Crystal & Symmetry & Case & Functional & Remark & Result & measured \\
\hline
CGeSi$_{6}$ & Pm & - & GGA-PBEsol & - & average volume per atom 17.5 Å³ per atom & - \\
C15 Ir$_{2}$Sr & - & - & PET-OMat-S (machine-learned potential) & - & E$_{form}$ -0.26 eV per atom & - \\
TiNbCo4Al2 & R-3m & - & GGA-PBE & - & E$_{form}$ -0.52 eV per atom & - \\
S$_{3}$SeSnW & - & 2D slab & GGA-PBEsol & doubtful & workfunction 5.50 eV & - \\
Ge$_{4}$SSe$_{2}$Te & Pm & -1% biaxial strain in the (001) plane & rev-vdW-DF2 & - & longest Ge–X distance (X = first-shell neighbor) 2.843 Å; out-of-plane strain normal to (001) 0.469 % & - \\
O$_{3}$PdSe & - & 2D slab, +1.5% biaxial strain in its plane & CHGNet 0.3.0 (machine-learned potential) & - & elastic strain energy 0.436 meV atom⁻¹; avg. in-plane σ$_{2D}$ (tension > 0) 0.161 N/m & - \\
Al$_{2}$Mg$_{3}$O$_{6}$ & R3m & at 4 GPa & PBE+D3 & - & average volume per atom 10.5 Å³ per atom & - \\
HfO$_{5}$W & I4mm & - & GGA-PBEsol & doubtful: it includes the strain energy of another functional's geometry & E$_{form}$ -2.60 eV per atom & - \\
anatase-type ZrO2 & I41/amd & - & rev-vdW-DF2 & - & average volume per atom 14.6 Å³ per atom & ZrO2 (P21/c): volume = 11.74 Å³/atom (diffraction) \\
Al2BN3 & P63mc & - & HSE06@PBE & - & calculated band gap 5.63 eV & - \\
ordered CdS$_{0.5}$Se$_{0.5}$ & P3m1 & +0.75% uniaxial strain along [0001] & PET-OMAD-S (machine-learned potential) & - & average volume per atom 26.5 Å³ per atom & - \\
P$_{2}$Zn$_{3}$ & Ia$\bar{3}$ & - & r2SCAN meta-GGA & - & calculated band gap 0.62 eV & P2Zn3 (P42/nmc): band gap = 1.5 eV (300 K, direct) \\
CoFe$_{2}$ & Fmmm & - & r2SCAN meta-GGA & doubtful: it includes the strain energy of another functional's geometry & E$_{form}$ -0.10 eV per atom & - \\
FeNi$_{6}$Pt & Cmcm & +1.5% biaxial strain in the (010) plane & rVV10 & - & density of states within about 0.4 eV of the Fermi energy 1.200 states/eV per atom; spin polarisation in the vicinity of the Fermi level -51.58 %; largest atomic spin magnetic moment 2.851 μB & - \\
ordered GaTe$_{0.5}$Se$_{0.5}$ & P3m1 & -0.8% biaxial strain in the (0001) plane & HSE06@PBE & - & calculated direct gap E$_{g}$,dir 1.095 eV & GaTe0.5Se0.5 (alloy, monoclinic, C2/m): band gap = 1.8 eV (nanostructure, photoluminescence) \\
BeF$_{2}$ & Fm$\bar{3}$m & - & PET-OMat-S (machine-learned potential) & - & energy relative to the P3121 phase 903.2 meV atom⁻¹ & - \\
Ta3NbN4 & C2 & +3.38% shear strain between [010] and [100] & r2SCAN meta-GGA & - & reciprocal of the direction-averaged inverse hole effective mass 0.184 mₑ; elastic strain energy 9.252 meV atom⁻¹; shearing stress 8.081 GPa & - \\
Pt2CuAl & P4/mmm & - & GGA-PBE & - & density of states within about 0.2 eV of the Fermi energy 0.188 states/eV per atom; average band velocity magnitude at E$_{F}$ 6.018 10⁵ m/s & - \\
ordered Ge$_{0.1}$Si$_{0.9}$ & R3m & -0.8% uniaxial strain along [0001] & GGA-PBEsol & - & average volume per atom 20.2 Å³ per atom & - \\
ordered In$_{0.75}$Al$_{0.25}$As & P3m1 & - & GGA-PBEsol & - & average volume per atom 26.8 Å³ per atom & - \\
C15 CaNi$_{2}$ & - & at 1.5 GPa & AM05 & - & density of states within about 0.2 eV of the Fermi energy 0.869 states/eV per atom & - \\
Co$_{3}$Fe$_{5}$ & Im$\bar{3}$m & -3% biaxial strain in the (111) plane & GGA-PBEsol & - & lattice parameter a 5.533 Å; density ρ 8.956 g/cc; average nearest-neighbour interatomic distance 2.368 Å; shortest Fe–X distance (X in the first shell) 2.368 Å; longest Fe–X distance (X = first-shell neighbor) 2.478 Å; out-of-plane strain normal to (111) 2.115 % & - \\
In2SeS & P-6m2 & - & HSE06@PBE & - & calculated direct gap E$_{g}$,dir 1.165 eV & - \\
AlSb & Pa$\bar{3}$ & - & GGA-PBEsol & - & density ρ 4.650 g/cc; average nearest-neighbour interatomic distance 2.653 Å; lattice parameter a 7.518 Å; minimum nearest-neighbour distance for Al 2.653 Å & AlSb (cubic, F-43m): density = 4.26 g/cm³ (298 K) \\
SnSi3 & Pmn21 & - & r2SCAN meta-GGA & - & minimum optical phonon frequency ω$_{min}$ at the Γ point (imaginary modes negative) 57.80 cm^-1 & - \\
BiSb$_{3}$Se$_{6}$ & R3m & +0.75% shear strain between [1-100] and [0001] & PBE+D3(BJ) & - & average nearest-neighbour interatomic distance 2.848 Å; shortest Se–X distance (X in the first shell) 2.801 Å; longest Se–X distance (X = first-shell neighbor) 3.057 Å & - \\
NaPZn & P4/nmm & -3% uniaxial strain along [001] & GGA-PBE & - & calculated direct gap E$_{g}$,dir 0.812 eV & - \\
wurtzite CdS & - & - & PBE0 & - & calculated band gap 2.73 eV & band gap = 2.41 eV (wurtzite, direct) \\
NbW3S8 & P-6m2 & -1% uniaxial strain along [0001] & PBE+D3(BJ) & - & lattice parameter a 3.189 Å; c lattice constant 23.85 Å; density ρ 7.122 g/cc; average nearest-neighbour interatomic distance 2.420 Å; shortest W–X distance (X in the first shell) 2.412 Å; longest W–X distance (X = first-shell neighbor) 2.413 Å & - \\
Pb$_{3}$SeTe$_{2}$ & P$\bar{3}$m1 & at 3 GPa & optB88-vdW & - & average volume per atom 31.4 Å³ per atom & - \\
alpha-LiH2N & I-4 & at 6 GPa & GGA-PBEsol & - & low-frequency dielectric constant 6.2 & - \\
ordered Si$_{0.5}$Sn$_{0.5}$ & Fm$\bar{3}$m & - & revPBE & - & total DOS at the Fermi energy 0.555 states/eV per atom; average band velocity magnitude at E$_{F}$ 12.55 10⁵ m/s; energy relative to the Cm phase 5.15 meV atom⁻¹ & - \\